| Crystal | Symmetry | Case | Functional | Remark | Result | measured |
|---|---|---|---|---|---|---|
| Sn2P | I41/amd | - | MACE-MPA-0 (machine-learned potential) | - | bulk modulus 51 GPa | - |
| monoclinic Ge2In2O7 | - | uniaxial [001] strain of -0.5% | GGA-PBEsol | without LO-TO splitting | highest zone-center phonon 981 cm⁻¹ | - |
| AlCo2Ta | P4/mmm | antiferromagnetic order between adjacent (001) planes | GGA-PBEsol | - | volume 12.7 Å³ per atom | - |
| AgSbTe2 | R-3m | - | GGA-PBE | - | density of states within about 0.2 eV of the Fermi level 0.262 states/eV per atom; mean Fermi velocity 7.013 10⁵ m/s | - |
| NaBiSeTe | P3m1 | - | GW (G0W0 from PBE) | - | calculated smallest direct gap 1.161 eV | - |
| Ga4P3As | Amm2 | - | GGA-PBEsol | - | lowest optical phonon at the zone centre (negative if imaginary) 65.73 cm⁻¹ | - |
| AlTi3 | P63/mmc | - | DFT-LDA | - | volume 15.6 Å³ per atom | volume 16.72 Å³/atom (300 K, diffraction) |
| CaCN2 | R-3m | -1.2% uniaxial strain along [11-20] | HSE06@PBE | - | calculated band gap 4.75 eV | - |
| As3CaLa3S | P-6m2 | - | HSE06 hybrid DFT | - | calculated smallest direct gap 1.354 eV | - |
| rock-salt ZnTe | Fm-3m | - | GGA-PBEsol | - | density of states within about 0.2 eV of the Fermi level 0.496 states/eV per atom; mean Fermi velocity 6.731 10⁵ m/s; energy relative to the P63mc (form 1) structure 228.3 meV/atom | - |
| GeNbS8SiY | I-4m2 | - | r2SCAN meta-GGA | - | formation energy -0.96 eV per atom | - |
| GeN8Si5 | Pm | - | PBE0@PBE | - | calculated smallest direct gap 6.363 eV | - |
| AlIn2PbSr2 | P3m1 | uniaxial [1-100] strain of +1.2% | GGA-PBE | - | volume 30.8 Å³ per atom | - |
| CrO4V-III | - | - | GGA-PBE | - | lattice constant a 5.585 Å; lattice constant b 8.355 Å; lattice constant c 6.103 Å; density 3.893 g/cm³; mean distance to the nearest neighbour 1.763 Å; shortest distance from O to its first shell of neighbours 1.669 Å | a = 5.568, b = 8.208, c = 5.977 Å (diffraction, on the paper's own axes) |
| Hf3Nb2O10 | I4/mmm | -1.2% biaxial strain in the (001) plane | GGA-PBEsol | doubtful: the average over energy may be far from the value at the Fermi level itself, and can even change the other way | density of states within about 0.4 eV of the Fermi level 0.531 states/eV per atom | - |
| GaNaSe2 | P-6m2 | - | PBE+D3(BJ) | - | formation energy -0.25 eV per atom | - |
| HgLuV | Fmm2 | -3% (010) biaxial strain | GGA-PBE | - | magnetic moment 0.00 μB per atom | - |
| AsGa5P4 | R3m | - | MACE-MPA-0+D3(BJ) (machine-learned potential) | - | shear modulus (Hill average) 40.40 GPa; Young's modulus (Hill average) 104.3 GPa; elastic constant C11 144.9 GPa; elastic constant C12 56.68 GPa; elastic constant C13 47.86 GPa; elastic constant C33 152.2 GPa | - |
| AlAs2Ga | R3m | -1.6% (0001) biaxial strain | GFN1-xTB (tight binding) | - | volume 22.3 Å³ per atom | - |
| ScB5N6 | R32 | - | PBE+D3(BJ) | - | lattice constant a 4.624 Å; lattice constant c 18.47 Å; density 2.667 g/cm³; mean distance to the nearest neighbour 1.508 Å | - |
| Bi3SbTe6 | Cm | -1% (100) biaxial strain | PBE+D3(BJ) | - | lattice constant a 20.49 Å; lattice constant b 4.313 Å; lattice constant c 7.478 Å; density 7.667 g/cm³; mean distance to the nearest neighbour 3.061 Å; shortest distance from Bi to its first shell of neighbours 3.046 Å | - |
| Ge2C | P-3m1 | - | GGA-PBEsol | - | calculated band gap 0.00 eV | - |
| tetragonal OSn | - | - | PBE+D3 | - | lowest optical phonon at the zone centre (negative if imaginary) 103.0 cm⁻¹ | - |
| Ge3N8Si2Sn | Pm | - | PBE+D3(BJ) | doubtful: it includes the strain energy of another functional's geometry | formation energy -0.32 eV per atom | - |